Calculations on BaCu₂CrS₄ (I222, orthorhombic) with HSE06 yield a computed band gap of 1.21 eV.
With GW (G0W0 from r2SCAN), we obtain for SrPO3F (P21/c) a computed band gap of 9.15 eV.
With HSE06, we obtain for CsNaSnF₆ (Pbcn, orthorhombic) a computed band gap of 7.84 eV.
Calculations on CsLiHfSe₃ (P2₁/m, monoclinic) with HSE06 yield a computed band gap of 1.92 eV.
Calculations on LaScSe₃ (Pnma, orthorhombic) with r2SCAN+rVV10 yield a computed band gap of 0.23 eV.
Calculations on RbErS2 (R-3m) with HSE06 (remark: 4f levels left out) yield a computed band gap of 3.22 eV.
Calculations on DyNi₄Si (Cmmm, orthorhombic) with r2SCAN (remark: 4f levels left out) yield a computed band gap of 0.00 eV.
With HSE06, we obtain for NaCaYCdF₈ (I-4m2, tetragonal) a computed band gap of 7.49 eV.
Calculations on Co3Mn3Nb2O16 (P1) with r2SCAN+U yield a computed band gap of 1.49 eV.
Calculations on Gd₃Ag₂Al₇ (R-3m, rhombohedral) with r2SCAN yield a computed band gap of 0.00 eV.
With HSE06, we obtain for PbCdI₂Br₂ (C2/m, monoclinic) a computed band gap of 3.35 eV.
With r2SCAN, we obtain for Ti₁₁Ni₄Ga₉ (Cmmm, orthorhombic) a computed band gap of 0.00 eV.
With r2SCAN+rVV10, we obtain for Sc2BiSb (P63/mmc) a computed band gap of 0.00 eV.
Calculations on Sr₂ScPaO₆ (P2₁/c, monoclinic) with HSE06 yield a computed band gap of 5.43 eV.
With HSE06, we obtain for MnSnCl₄ (Pmn2₁, orthorhombic) a computed band gap of 4.14 eV.
Calculations on Bi₂TeSeBr₂ (P3m1, trigonal) with HSE06 yield a computed band gap of 1.54 eV.
Calculations on CaPtSn₄ (P2₁/m, monoclinic) with r2SCAN yield a computed band gap of 0.00 eV.
Calculations on Li₂Co₃MnO₈ (C2/m, monoclinic) with HSE06 yield a computed band gap of 2.36 eV.
Calculations on Ho₂ScIn₃Te₆ (C2/m, monoclinic) with HSE06 (remark: 4f levels left out) yield a computed band gap of 0.00 eV.
Calculations on Ba₈Al₁₀O₅(BO₃)₁₂ (P-1, triclinic) with HSE06 yield a computed band gap of 6.25 eV.
Calculations on Zn₃Ni₄Sb₂O₁₂ (C2/c, monoclinic) with r2SCAN+U yield a computed band gap of 1.07 eV.
Calculations on Tl₂VCl₄ (I4/mmm, tetragonal) with HSE06 yield a computed band gap of 3.39 eV.
Calculations on UTiBr₆ (C2/m, monoclinic) with HSE06 yield a computed band gap of 1.22 eV.
Calculations on Sr₂PuO₄ (Pbam, orthorhombic) with HSE06 yield a computed band gap of 3.49 eV.
Calculations on NaMg4Os2H13 (P63/mmc) with HSE06 yield a computed band gap of 4.54 eV.
Calculations on La₃MnFe₈ (R3m, rhombohedral) with HSE06 yield a computed band gap of 0.00 eV.
Calculations on SrCuAtO6 (P312) with HSE06 yield a computed band gap of 2.76 eV.
Calculations on Zn5SeS4 (I-4m2) with GW (G0W0 from r2SCAN) yield a computed band gap of 3.36 eV.
Calculations on K2UTaO6 (Fm-3m) with HSE06 yield a computed band gap of 3.79 eV.
Calculations on CrFe₄Pt (F-43m, cubic) with HSE06 yield a computed band gap of 0.00 eV.
With HSE06, we obtain for HgCdGeSe₄ (I-4, tetragonal) a computed band gap of 1.49 eV.
Measurements on MnS2 (Pa-3) find a band gap of 2.0 eV (approximate value quoted from Zhou et al.). Calculations on MnS₂ (C2/m, monoclinic) with r2SCAN+rVV10 yield a computed band gap of 0.42 eV.